Benchmark for Ho5Re2O12 (C2/m)

Volume. Calculations give 12.85 Å³/atom with DFT-r2SCAN. Measurements give 13.07 Å³/atom (diffraction).